r2SCAN gives cubic GaNbTa6 (Pm-3) a V/N of 18 Å³/atom.
r2SCAN gives hexagonal Ni2YZn (P6_3/mmc) a V/N of 16 Å³/atom.
r2SCAN+U+rVV10 predicts that monoclinic Cl6NpTi (C2/m) has a V/N of 27 Å³/atom.
r2SCAN gives Sc3Cu2Ag3 (P-62m) a V/N of 18 Å³/atom.
r2SCAN gives Y2TiSnO7 (Imma) a V/N of 12 Å³/atom.
r2SCAN predicts that cubic InRhTiV (F-43m) has a V/N of 16 Å³/atom.
r2SCAN gives tetragonal Mn2Ni (I4_1/amd) a V/N of 13 Å³/atom.
r2SCAN predicts that monoclinic HgK2Np3O12 (C2/m) has a V/N of 18 Å³/atom.
r2SCAN gives hexagonal Ga4Mg6Sr (P-6m2) a V/N of 22 Å³/atom.
r2SCAN gives trigonal CScSnZr (P-3m1) a V/N of 18 Å³/atom.
r2SCAN+rVV10 predicts that tetragonal At4Au2Cd (I-42m) has a V/N of 38 Å³/atom.
r2SCAN gives tetragonal AgCa5Sn4 (P4/mmm) a V/N of 27 Å³/atom.
r2SCAN predicts that rhombohedral BaBe2Cs2F8 (R-3m) has a V/N of 17 Å³/atom.
r2SCAN+rVV10 predicts that GdTmCl6 (C2) has a V/N of 30 Å³/atom.
r2SCAN+rVV10 gives orthorhombic AgBr2SSb (Cmcm) a V/N of 26 Å³/atom.
r2SCAN+U gives RbMgMoF6 (Imma) a V/N of 16 Å³/atom.
r2SCAN gives tetragonal TaTi2Zn (P4/mmm) a V/N of 17 Å³/atom.
r2SCAN predicts that trigonal GaO6PbTe (P-31c) has a V/N of 13 Å³/atom.
Measurements on Fe2P2O7 (P21/c) find a volume of 11.11 Å³/atom (298 K, diffraction). r2SCAN+U gives monoclinic ferrous pyrophosphate (P2_1/c) a V/N of 11 Å³/atom.
r2SCAN predicts that Sc8BiSb2 (C2/m) has a V/N of 24 Å³/atom.
r2SCAN predicts that Cu5As (Cmmm) has a V/N of 12 Å³/atom.
r2SCAN+rVV10 predicts that Dy2GeI2 (P-3m1) has a V/N of 32 Å³/atom.
r2SCAN predicts that tetragonal In5MgSn (P4/mmm) has a V/N of 27 Å³/atom.
r2SCAN predicts that tetragonal Ga2InPd7 (I4/mmm) has a V/N of 16 Å³/atom.
r2SCAN+U gives monoclinic F4Na2OV (C2/c) a V/N of 13 Å³/atom.
r2SCAN predicts that monoclinic AcLa3Ru (C2/m) has a V/N of 36 Å³/atom.
r2SCAN predicts that Ti3MoAl (Cmcm) has a V/N of 16 Å³/atom.
r2SCAN+U gives monoclinic LaMn5O13Sr4 (Pm) a V/N of 13 Å³/atom.
r2SCAN+rVV10 gives RbSbSe2 (P-1) a V/N of 32 Å³/atom.
r2SCAN predicts that tetragonal GaRuY2 (P4/mmm) has a V/N of 21 Å³/atom.
r2SCAN+rVV10 predicts that rhombohedral MgPb4Se5 (R-3m) has a V/N of 27 Å³/atom.
r2SCAN gives YPd5Te (P4/mmm) a V/N of 18 Å³/atom.